[HSEsol] β-pyrochlore CsOs2O6: lattice parameter a = 10.070 Å [expt.: a = 10.149 Å (β-pyrochlore)]
[HSE06 hybrid DFT] Ni3Ti-type TiPd3: lattice parameter a = 5.498 Å, unit-cell edge length c = 8.974 Å [expt.: a = 5.489, c = 8.964 Å]
[rev-vdW-DF2] Rb (space group Im-3m): lattice parameter a = 5.547 Å [expt.: a = 5.703 Å (A2, 293 K)]
[r²SCAN+D4] Hf5Sn3 (space group P63/mcm): lattice parameter a = 8.393 Å, unit-cell edge length c = 5.693 Å [expt.: a = 8.366, c = 5.708 Å (powder X-ray diffraction)]
[DFT (PBEsol)] cubic LaIr2 (space group Fd-3m, #227): lattice parameter a = 7.638 Å [expt.: a = 7.686 Å (C15 Cu2Mg type)]
[PBE0] CsCl-type LuIr: lattice parameter a = 3.343 Å [expt.: a = 3.33 Å (diffraction)]
[DFT (PBEsol)] anti-CdCl2-type diyttrium carbide: lattice parameter a = 3.566 Å, unit-cell edge length c = 18.215 Å [expt.: a = 3.617, c = 17.96 Å (anti-CdCl2 type)]
[RPBE] hexagonal magnesium diboride: lattice parameter a = 3.096 Å, unit-cell edge length c = 3.557 Å [expt.: a = 3.083, c = 3.524 Å (295 K, powder XRD)]
[HSE06+D3] monoclinic CeMoO4Cl (space group Pc, #7) (remark: D3 may have made this false): lattice parameter a = 9.459 Å, length of lattice vector b = 5.773 Å, unit-cell edge length c = 7.847 Å, β angle = 90.02 degrees
[revPBE] orthorhombic Bi2I4O13 (space group P2_12_12_1, #19): lattice parameter a = 6.320 Å, length of lattice vector b = 12.800 Å, unit-cell edge length c = 17.496 Å [expt.: a = 5.683, b = 12.394, c = 16.849 Å (163 K, diffraction, on the paper's own axes)]
[PBE+D3] pyrite iron disulfide (space group Pa-3, #205): lattice parameter a = 5.347 Å [expt.: a = 5.407 Å (pyrite, 299 K)]
[revPBE+D3] 2H-tungsten diselenide: lattice parameter a = 3.257 Å, unit-cell edge length c = 12.452 Å [expt.: a = 3.282, c = 12.937 Å (2H)]
[r²SCAN+D4] vacancy-ordered double perovskite Rb2TeBr6 (space group Fm-3m): lattice parameter a = 10.786 Å [expt.: a = 10.774 Å (synchrotron powder X-ray diffraction)]
[HSE06 hybrid DFT] α-tin (space group Fd-3m, #227): lattice parameter a = 6.558 Å [expt.: a = 6.491 Å (diamond cubic, phase stable below 13.2 C)]
[r²SCAN-L] CdCl2-type nickel chloride: lattice parameter a = 3.476 Å, unit-cell edge length c = 17.957 Å [expt.: a = 3.481, c = 17.3 Å (CdCl2 type, 298 K)]
[DFT (PBE)] monoclinic Ca5(BO3)3F (space group Cm, #8): lattice parameter a = 8.186 Å, length of lattice vector b = 16.214 Å, unit-cell edge length c = 3.569 Å, β angle = 100.76 degrees [expt.: a = 8.129, b = 16.051, c = 3.539 Å (diffraction structure determination, on the paper's own axes)]